First-principles data

| Formula | Space group | System | Functional | Remark | Result | observed |
|---|---|---|---|---|---|---|
| (100) Ga2InAs3 surface | Imm2, #44 | d_slab = 8.1 Å | GGA-PBE | doubtful: the cell isn't fully relaxed | E_vac − E_VBM 4.82 eV | - |
| CuYAsP | P4/nmm, #129 | - | GGA-PBEsol | - | V/N 17.2 Å^3/atom | - |
| TaPb2ScO6 | Amm2, #38 | neutral oxygen monovacancy (V_O) (next to 1 Ta), 30-atom simulation cell | GGA-PBEsol | - | largest host-atom relaxation distance 0.583 Å | - |
| ordered Ga0.8Al0.2P0.8As0.2 | Cm, #8 | - | MS2 | doubtful: it includes the strain energy of another functional's geometry | E_f -0.46 eV atom⁻¹ | - |
| ordered In0.5Ga0.5N | R3m, #160 | neutral nitrogen monovacancy (V_N) (next to 3 Ga and 1 In), 28-site supercell, all Δμ = 0 relative to the elemental phases | MACE-MPA-0+D3(BJ) (machine-learned potential) | - | formation enthalpy 2.52 eV | - |
| β-Si3N4 | - | neutral nitrogen monovacancy (V_N) (site 2 of 2), 28-atom simulation cell | LDA | doubtful | cell spin magnetic moment 0.205 μ_B; maximum local spin moment 0.050 μ_B | - |
| HgZn2S2Se | Imm2 | - | GGA-PBEsol | - | bulk modulus 68 GPa | - |
| Ga2Al3 | Immm | (010) surface, 4.1 Å film | GGA-PBEsol | - | electron work function 4.36 eV | - |
| permingeatite (Cu3SbSe4) | - | - | LAK | doubtful: the average over energy may be far from the value at the Fermi level itself, and can even change the other way | mean density of states in a window of roughly ±0.4 eV centred on EF 0.302 states/eV per atom | - |
| CoRuSi2 | P21, #4 | - | GGA-PBEsol | - | shortest interatomic distance 2.305 Å | - |
| quartz (SiO2) | P3121, #152 | (0001) facet, d_slab = 7.3 Å | GGA-PBEsol | - | E_vac − E_VBM 8.50 eV | SiO2 (amorphous): ionisation energy 9.4 eV |
| C | Fd-3m | (111) surface, 22.7 Å film, hydrogen-capped | PBE0@PBE | - | electron affinity (EA) 0.45 eV | - |
| CsSbS2 | P21/c, #14 | - | GGA-PBE | - | a-axis lattice constant 7.955 Å; unit-cell parameter b 9.910 Å; lattice parameter c 7.212 Å; β (conventional cell) 102.3 deg | a = 7.715, c = 7.059 Å (structure determination, on the paper's own axes) |
| ordered In0.25Ga0.25Al0.5P0.75As0.25 | Cm, #8 | - | r²SCAN | - | harmonic mean of the directional hole effective masses 0.253 m_0; largest normal-mode wavenumber at the simulation cell's Brillouin-zone center 419.7 cm⁻¹ | - |
| Sn3GeSi8 | C2, #5 | - | PET-OMAD-S (machine-learned potential) | - | E_f 0.11 eV atom⁻¹ | - |
| Co2PBr | P-6m2 | - | GGA-PBEsol | - | E_f -0.23 eV atom⁻¹ | - |
| SnCdSrH2 | P3m1, #156 | - | RPBE | doubtful | shear modulus (VRH average) 19.86 GPa; modulus of elasticity (Hill average) 49.09 GPa; C11 72.01 GPa; C12 31.86 GPa; C13 14.76 GPa; C33 36.00 GPa | - |
| inverse spinel Ga2MgO4 | Imma, #74 | titanium dopant on a gallium site (Ti_Ga) (6-fold site), 1 out of 8 | GGA-PBEsol | - | a-axis lattice constant 5.868 Å; unit-cell parameter b 5.924 Å; lattice parameter c 8.292 Å; mean dopant–neighbour distance over the 6 closest atoms 2.018 Å; relative variation of the volume per atom 1.274 % | - |
| (11-20) hexagonal HfB2 surface | - | d_slab = 7.8 Å | GGA-PBEsol | - | mean nearest-neighbour distance 1.996 Å; extent of the slab's atomic coordinates along the surface normal 6.385 Å; shortest interatomic distance 1.733 Å | - |
| TiSrLiH6 | F-43m, #216 | - | GGA-PBEsol | - | a-axis lattice constant 7.567 Å | - |
| KMgZn3AsO3 | Amm2 | - | LDA | doubtful: it includes the strain energy of another functional's geometry | E_f -1.26 eV atom⁻¹ | - |
| CuAu-ordered GaAs0.5P0.5 | - | - | GFN1-xTB (tight binding) | - | shear modulus (VRH average) 32.31 GPa; modulus of elasticity (Hill average) 82.83 GPa; alloy formation enthalpy from the F-43m parent compounds GaP and GaAs -20.54 meV/atom; Voigt-Reuss-Hill Poisson ratio ν_VRH 0.282; polycrystalline P-wave velocity 4.920 km/s; polycrystalline transverse sound velocity 2.711 km/s | - |
| PtIrGeSi | Pmn21, #31 | - | optB88-vdW | doubtful: it includes the strain energy of another functional's geometry | E_f -0.48 eV atom⁻¹ | - |
| ordered Ga0.8Al0.2P | Imm2, #44 | - | HSE06@PBE | - | calculated bandgap energy 2.30 eV | - |
| (0001) Ga2Li3 surface | R-3m, #166 | d_slab = 9.2 Å | revPBE | - | electron work function 3.83 eV | - |
| TiZrHfGeO8 | P222, #16 | - | r²SCAN | doubtful | harmonic mean of the directional hole effective masses 2.731 m_0 | - |
| Hg2CdSe3 | C2, #5 | neutral selenium monovacancy (V_Se) (3-fold site), 24-atom simulation cell | GGA-PBEsol | - | average outward relaxation of the first-neighbor shell around the defect -0.137 Å; largest host-atom relaxation distance 0.926 Å | - |
| As2S3 | C2/m, #12 | - | r2SCAN0 | - | calculated largest energy gap near the Fermi level 2.197 eV; calculated gap between the highest occupied and lowest unoccupied levels 2.197 eV | As2S3 (monoclinic alpha (orpiment), P21/c): band gap 2.7 eV (optical absorption) |
| ordered Ge1.5Si1.5N4 | Pm, #6 | neutral germanium monovacancy (V_Ge) (site 2 of 3), 28-site supercell, all Δμ = 0 relative to the elemental phases | PET-OMat-S (machine-learned potential) | - | formation enthalpy 8.77 eV | - |
| (110) zinc-blende InP surface | F-43m, #216 | d_slab = 8.3 Å | HSE06@PBE | - | E_vac − E_VBM 5.62 eV | ionisation energy 5.85 eV ((110) face, photoemission) |
| Ta3Br8 | P-3m1, #164 | - | PBE+D3(BJ) | - | E_f -1.05 eV atom⁻¹ | - |
| (111) diamond cubic Si surface | - | 12.6 Å layer with hydrogen surface passivation | LDA | - | E_vac − E_VBM 4.86 eV | - |